Computed values

NaCu4S3 in P4/mmm was studied in PET-OMat-S (machine-learned potential), where its volume equals 16 Å³/atom.
Within PBEsol, monoclinic Co$_{4}$B$_{3}$ in C2/c (uniaxially strained by +1% along [100]) is found to have a volume of 8 Å³/atom.
TiCSi2O8 in P3 was studied in PBE, where its volume equals 16 Å³/atom.
Within PBEsol, tetragonal Sc$_{2}$YLaO$_{6}$ in I$\bar{4}$2m is found to have a volume of 13 Å³/atom.
monoclinic Sn$_{5}$Ge$_{3}$C$_{2}$ in Cm was studied in PBE, where its volume equals 24 Å³/atom.
Within PBEsol, hexagonal niobium phosphide in P$\bar{6}$m2 is found to have a volume of 16 Å³/atom.
As measured, RuO2 (P42/mnm) has a volume of 10.45 Å³/atom (diffraction). cubic ruthenium dioxide in Pa$\bar{3}$ was studied in PBEsol, where its volume equals 9 Å³/atom.
Within PBE, tetragonal In$_{4}$YN$_{5}$ in I4/m is found to have a volume of 13 Å³/atom.